Calculated properties

Task: estimate the QSGW result for Zn2CdSe3 (P3m1).
Answer: calculated minimum direct band gap 2.452 eV

Task: estimate the PET-OMat-S (machine-learned potential) result for GaIn3NAs3 (P3m1).
Answer: cell volume per atom 25 Å^3/atom

Task: estimate the r2SCAN result for Nb2ZrHfGe2 (I4mm).
Answer: electronic density of states near the Fermi level (within about 0.2 eV) 0.477 states/eV per atom

Q: What does r2SCAN give for RuZr2HfN4 (I4/mmm)?
A: The mass per unit volume is 9.344 g/cm³, the mean NN distance is 2.208 Å, the a-axis length is 4.549 Å, the unit-cell parameter c is 8.897 Å and the Ru-site bond length averaged over the 6 nearest neighbours is 2.278 Å.

Task: estimate the r2SCAN result for Au2RaCl6 (Immm).
Answer: lowest Γ-point phonon frequency excluding acoustic modes (imaginary reported as negative) 10.23 cm^-1

Task: estimate the HSE06 result for Al2Cu2S2TeSe (Cm).
Answer: lowest Γ-point phonon frequency excluding acoustic modes (imaginary reported as negative) 53.04 cm^-1

Task: estimate the PBEsol result for Al5Cr (P6_322).
Answer: cell volume per atom 14 Å^3/atom

Task: estimate the LDA result for AuPtRhSc (Pmmm) (remark: doubtful: it includes the strain energy of another functional's geometry).
Answer: ΔEf -0.8 eV/atom

Q: What does PET-OMAD-S (machine-learned potential) give for In2Al2AsSb3 (Pmm2) (on the lattice of In2Ga2AsSb3) (remark: without LO-TO splitting)?
A: The highest-frequency Γ mode without LO–TO splitting is 324 cm^-1.

Q: What does HSE06 give for GaGeP (P3m1) (+1.5% shear deformation between [0001] and [11-20]) (remark: without LO-TO splitting)?
A: The highest-frequency Γ mode without LO–TO splitting is 384 cm^-1.

Task: estimate the r2SCAN result for ZnLaCsTe3 (Cmcm).
Answer: ΔEf -1.4 eV/atom

Task: estimate the HSE06 result for B4N2PAs (P3m1) (at 3 GPa).
Answer: lowest Γ-point phonon frequency excluding acoustic modes (imaginary reported as negative) 136.2 cm^-1

Q: What does LDA give for AlCa3O (Pm-3m) (uniaxial [110] strain of -1%) (remark: doubtful: the k-mesh, or the interpolation on it, may be too coarse)?
A: The ΔE vs. the undeformed cell is 0.677 meV/atom and the uniaxial stress (+ tensile, − compressive) is -0.915 GPa.

Task: estimate the LDA result for AgRu (Pmma).
Answer: electronic density of states near the Fermi level (within about 0.2 eV) 1.062 states/eV per atom and average Fermi velocity 2.929 10⁵ m/s

Q: What does MACE-MPA-0 (machine-learned potential) give for rock salt InN (+4.5% shear deformation between [110] and [001]) (remark: without LO-TO splitting)?
A: The highest-frequency Γ mode without LO–TO splitting is 213 cm^-1.
As measured, InN (F-43m) has a highest zone-centre phonon of 457 cm⁻¹ (film, Raman scattering).

Task: estimate the PBEsol result for BiScSe (I4/mmm) (remark: without LO-TO splitting).
Answer: highest-frequency Γ mode without LO–TO splitting 221 cm^-1